Q: What does PET-OMat-S (machine-learned potential) give for B20 PtAl in P213?
A: The polycrystalline shear modulus in the Voigt-Reuss-Hill approximation is 73.62 GPa, the modulus of elasticity (Hill average) is 194.8 GPa, the elastic constant C11 is 286.7 GPa, the elastic constant C12 is 131.5 GPa, the elastic constant C44 is 71.06 GPa and the VRH Poisson's ratio is 0.323.

Q: What does GGA-PBEsol give for orthorhombic ZrGeO4 in Cmmm (external pressure of 4.5 GPa) (remark: without LO-TO splitting)?
A: The ω_max(Γ) is 806 cm⁻¹.
Experiment gives ZrGeO4 (I41/a) at ambient pressure a highest zone-centre phonon of 802 cm⁻¹ (powder, Raman spectroscopy).